tetragonal BAl₄As₄Sb (space group I4̄m2)
functional: vdW-DF2
cell volume per atom: 24.2 Å³ per atom

NiAs-type BaO
functional: PET-OMAD-S (machine-learned potential)
cell volume per atom: 20.1 Å³ per atom

cubic ordered Ga₀.₇₅Al₀.₂₅Sb (space group P4̄3m)
functional: PBEsol+SOC
cell volume per atom: 28.8 Å³ per atom

monoclinic Sc₆AlGaSi₄ (space group C2/m), under biaxial strain of -1.6% in the (001) plane
functional: DFT (PBEsol)
cell volume per atom: 17.7 Å³ per atom

half-Heusler HfRhBi
functional: DFT-LDA
cell volume per atom: 20.8 Å³ per atom

chalcopyrite CuAlS2 (space group I-42d)
functional: PET-OMat-S (machine-learned potential)
cell volume per atom: 18.7 Å³ per atom
experiment: volume = 18.57 Å³/atom (diffraction)

orthorhombic Hg₃MoN₄ (space group Pmn2₁)
functional: PET-OMat-S (machine-learned potential)
cell volume per atom: 16.5 Å³ per atom

Ba2HgAsSb (space group P21/m)
functional: DFT (PBEsol)
cell volume per atom: 35.3 Å³ per atom

LaPt2Cu2 (space group P4/mmm)
functional: hybrid DFT (HSE06)
cell volume per atom: 18.7 Å³ per atom

hexagonal BaNiO₃ (space group P6₃mc), uniaxially strained by -1.5% along [112̄0]
functional: DFT (PBEsol)
cell volume per atom: 12.8 Å³ per atom
experiment: unstrained BaNiO3 (P63mc): volume = 13.20 Å³/atom (diffraction)

cubic Pd₃In (space group Pm3̄m)
functional: mBEEF
cell volume per atom: 15.8 Å³ per atom

NaGaSe2O8 (space group C2/m)
functional: HSE12s
cell volume per atom: 13.3 Å³ per atom

orthorhombic IrB₂ (space group Pmmn)
functional: MS-B86bl
cell volume per atom: 9.5 Å³ per atom

rhombohedral PdAu₂Zn₂ (space group R3̄m), under biaxial strain of -1.5% in the (0001) plane
functional: DFT (PBEsol)
cell volume per atom: 14.9 Å³ per atom

tetragonal Mg₄Mn₄Si₃Ge (space group I4mm), uniaxially strained by +1.5% along [110]
functional: hybrid DFT (HSE06)
remark: not the ground state; doubtful
cell volume per atom: 18.3 Å³ per atom

tetragonal Ta₃VRh₄ (space group I4/mmm)
functional: HSE12s
cell volume per atom: 14.9 Å³ per atom

tetragonal KIn₄ (space group I4/mmm)
functional: PET-MAD-S 1.6 (machine-learned potential)
cell volume per atom: 29.8 Å³ per atom

tetragonal Ti₃Co₂Cu (space group P4/mmm), under biaxial strain of -1.5% in the (001) plane
functional: DFT (r2SCAN)
cell volume per atom: 13.5 Å³ per atom

Zn2Zr3O8 (space group C2/m)
functional: DFT (PBEsol)
cell volume per atom: 12.6 Å³ per atom

tetragonal Pt₂Si
functional: BLYP
cell volume per atom: 16.8 Å³ per atom
experiment: volume = 15.49 Å³/atom (diffraction)

chalcopyrite ZnSnN₂, uniaxially strained by +1% along [001]
functional: PET-MAD-S 1.6 (machine-learned potential)
cell volume per atom: 13.5 Å³ per atom

tetragonal Pd₂PtSn (space group P4/mmm), under biaxial strain of -1.5% in the (001) plane
functional: DFT (PBEsol)
cell volume per atom: 15.6 Å³ per atom

ZrV2B6 (space group P6/mmm)
functional: DFT (PBEsol)
cell volume per atom: 8.5 Å³ per atom

tetragonal IrCo₃Al₄ (space group P4/mmm)
functional: DFT (r2SCAN)
cell volume per atom: 11.8 Å³ per atom

AlBP2 (space group R3m), at 3 GPa
functional: DFT (PBEsol)
cell volume per atom: 15.4 Å³ per atom

hexagonal BaCaOS (space group P6₃mc)
functional: LC-ωPBE
cell volume per atom: 25.8 Å³ per atom

TiRhAl4 (space group Cmmm)
functional: MS1
cell volume per atom: 18.4 Å³ per atom

tetragonal Sc₂IrAg (space group P4/mmm)
functional: DFT (PBEsol)
cell volume per atom: 17.8 Å³ per atom

zincblende BP, uniaxially strained by -0.8% along [001]
functional: SCAN0
cell volume per atom: 11.4 Å³ per atom
experiment: unstrained BP (F-43m): volume = 11.68 Å³/atom (diffraction)

tetragonal MgAuPd₂ (space group P4/mmm)
functional: rVV10
cell volume per atom: 16.7 Å³ per atom

orthorhombic CoCuPd₈ (space group Cmmm)
functional: DFT (PBEsol)
cell volume per atom: 13.9 Å³ per atom

chalcopyrite CuGaTe₂ (space group I4̄2d)
functional: hybrid DFT (HSE06)
cell volume per atom: 27.7 Å³ per atom